Simulation summary

[rev-vdW-DF2] Hf2Te6Ti in C2/m, -2% (100) biaxial strain: density of states within about 0.2 eV of the Fermi energy = 0.358 states/eV per atom, strain energy = 4.051 meV/atom, average in-plane stress (σxx + σyy)/2 (tensile > 0) = -1.139 GPa
[GGA-PBEsol] Al3C2P2V in P-3m1: E_form = -0.20 eV per atom
[r²SCAN] HgS3TeZn3 in R3m, at the lattice parameters of PbZn3S3Te: density of states within about 0.2 eV of the Fermi energy = 0.221 states/eV per atom
[MACE-MPA-0 (machine-learned potential)] CrFe3NiPt in Pmm2, under 2.5 GPa: mean atomic volume = 12.2 A^3/atom
[r²SCAN] Rh4S3Sb4Se in R3, +3% (0001) biaxial strain: theoretical E_gap = 0.79 eV
[HSE] monoclinic Cu2S3Si, +3% (001) biaxial strain: theoretical E_gap = 2.45 eV [measured: unstrained Cu2S3Si (Cc): band gap 2.56 eV (powder)]
[SCAN] Ge2PtZr in P4/nmm: mean atomic volume = 16.9 A^3/atom
[GGA-PBEsol] CNVW in P3m1, -0.8% [1-100] uniaxial strain: density of states within about 0.2 eV of the Fermi energy = 0.550 states/eV per atom, strain energy = 0.807 meV/atom, uniaxial normal stress (compression negative) = -3.488 GPa
[r2SCAN-L] Re3S4Se2 in P3m1: theoretical E_gap = 0.00 eV
[TM] AgAuPdSn in Ama2: density of states within about 0.2 eV of the Fermi energy = 0.388 states/eV per atom
[MACE-MPA-0 (machine-learned potential)] ruthenium oxide (RuO2) in C2/m: B0 = 149 GPa [measured: RuO2 (rutile, P42/mnm): bulk modulus 270 GPa (K' assumed 4)]
[MACE-MPA-0 (machine-learned potential)] MgScTa in I4mm, at the lattice parameters of MgScZr: elastic constant C44 = 46.15 GPa, Voigt-Reuss-Hill Poisson ratio ν_VRH = 0.271, polycrystalline P-wave velocity = 3.600 km s⁻¹, isotropic aggregate VS = 2.016 km s⁻¹, Debye temperature ΘD from the average sound velocity = 234.6 K